First-principles data

Compound, Symmetry, System, expt., Functional, Remark, ω_max(Γ) [cm⁻¹]
trigonal InBSb2, No. 156, -, -, PBEsol, without LO-TO splitting, 512
Hf2CAl, Imm2, -, -, MACE-MPA-0 (machine-learned potential), without LO-TO splitting, 358
rhombohedral Hg3Zn2Se2Te3, No. 160, -, -, Stillinger-Weber (force field), without LO-TO splitting, 296
monoclinic TiMo2SnS8, No. 12, -, -, PET-OMat-S (machine-learned potential), without LO-TO splitting, 359
Mn2FeCo9, P4/mmm, -, -, MEAM (force field), without LO-TO splitting, 275
tetragonal GeBiSbTe4, No. 119, -, -, PET-MAD-S 1.6 (machine-learned potential), without LO-TO splitting, 112
CLYC (cesium lithium yttrium chloride), -, -, -, PBEsol, without LO-TO splitting, 281
rock-salt scandium mononitride, No. 225, -, "ScN (Fm-3m): highest zone-centre phonon = 340.7 cm⁻¹ (film, spectroscopic ellipsometry)", WC, without LO-TO splitting, 306
monoclinic Sc5Ga2N7, No. 12, -, -, MACE-MPA-0 (machine-learned potential), without LO-TO splitting, 610
calcite-type magnesium carbonate, -, -, "highest zone-centre phonon = 1446 cm⁻¹ (single crystal, Raman)", MACE-MPA-0 (machine-learned potential), without LO-TO splitting, 1400
orthorhombic indium monosulfide, No. 58, biaxially strained by +2.4% in the (100) plane, "unstrained InS (Pnnm): highest zone-centre phonon = 317.6 cm⁻¹ (single crystal, 300 K, Raman scattering)", PBE, without LO-TO splitting, 308
YLuIn2O6, I-42m, -, -, MACE-MPA-0+D3(BJ) (machine-learned potential), without LO-TO splitting, 834